{"formula": "Mg3AuZn8", "sg": "#160", "xc": "DFT-r2SCAN", "a [angstrom]": 5.100, "c-axis lattice parameter [angstrom]": 24.95}
{"formula": "Y2Ag2SeSTe2", "sg": "Cm", "xc": "r2SCAN0", "calculated band gap [eV]": 3.26}
{"formula": "AgInHfS3(110)", "sg": "#63", "case": "3.5 Å film", "xc": "BLYP", "remark": "doubtful: it includes the strain energy of another functional's geometry", "surface energy [J m-2]": 0.56}
{"formula": "Ag4PdSn", "sg": "C2", "xc": "DFT-r2SCAN", "formation enthalpy [eV per atom]": -0.08}
{"formula": "Sc2CrC2", "sg": "#12", "case": "Co(Cr), 1 in 6", "xc": "SevenNet-0 (machine-learned potential)", "energy of substitution [eV]": -0.12}
{"formula": "beta-InSe", "sg": "P63/mmc", "case": "Co substituting for In, 1 in 16", "xc": "PBEsol+SOC", "total spin moment per cell [Bohr magnetons]": 2.008, "maximum spin magnetic moment on a single atom [Bohr magnetons]": 1.893, "largest orbital moment magnitude on any atom [Bohr magnetons]": 0.192}
{"formula": "Pb3Sn2Se2Te3(100)", "sg": "#12", "case": "19.1 Å film", "xc": "DFT-PBEsol", "VBM depth below vacuum [eV]": 4.25}
{"formula": "CuI", "case": "neutral I-on-Cu antisite in a sheet, 36-atom cell", "xc": "DFT-HSE06", "remark": "doubtful: a label or description may not fit the structure that was computed", "E_vac − E_CBM [eV]": 5.53}
{"formula": "Sc3Sn4Si", "sg": "#174", "xc": "PET-OMAD-S (machine-learned potential)", "B_0 [GPa]": 65}
{"formula": "KRb3CdP2", "sg": "#160", "xc": "DFT-r2SCAN", "G_H [GPa]": 7.37, "E_Hill [GPa]": 19.16, "excess enthalpy over a mechanical mixture of R-3m Rb4CdP2 and R-3m K4CdP2 [meV/atom]": 6.249, "Hill-averaged Poisson ratio": 0.300, "aggregate compressional wave velocity V_P [km/s]": 3.025, "transverse sound velocity v_t of the polycrystalline aggregate [km/s]": 1.616}
{"formula": "PtPd8Zn2", "sg": "#12", "xc": "DFT-r2SCAN", "a [angstrom]": 14.02, "b-axis length [angstrom]": 3.917, "c-axis lattice parameter [angstrom]": 6.105, "density [g cm⁻³]": 12.08, "mean distance to the closest neighbouring atom [angstrom]": 2.712, "conventional unit cell angle β [deg]": 105.2}
{"formula": "D019 Fe3Ga", "xc": "DFT-HSE06", "electronic density of states near the Fermi level (within about 0.4 eV) [states/eV per atom]": 0.391, "spin polarization P close to the Fermi level [%]": -44.31, "maximum spin magnetic moment on a single atom [Bohr magnetons]": 2.865, "experiment": "Fe3Ga (Fm-3m): ordered moment 2.5 μB (for Fe)"}
{"formula": "hexagonal YH3O3", "sg": "P63/m", "case": "(0001) surface, 5.2 Å film", "xc": "DFT-r2SCAN", "VBM depth below vacuum [eV]": 5.77}
{"formula": "Pb7SSe4Te2", "sg": "C2/m", "xc": "SCAN+rVV10", "calculated largest eigenvalue gap in the neighborhood of the Fermi level [eV]": 0.654, "calculated E_gap (HOMO-LUMO) [eV]": 0.654}
{"formula": "Zr4VIrGa2", "sg": "I4/mmm", "xc": "DFT-r2SCAN", "atomic volume [Å³ per atom]": 18.3}
{"formula": "ordered LiCl0.75Br0.25", "sg": "#221", "case": "Mg(Li) (next to 6 Cl), 1 in 32", "xc": "DFT-r2SCAN", "total spin moment per cell [Bohr magnetons]": 1, "maximum spin magnetic moment on a single atom [Bohr magnetons]": 0.218, "median of the optical transition energies [eV]": 10.26}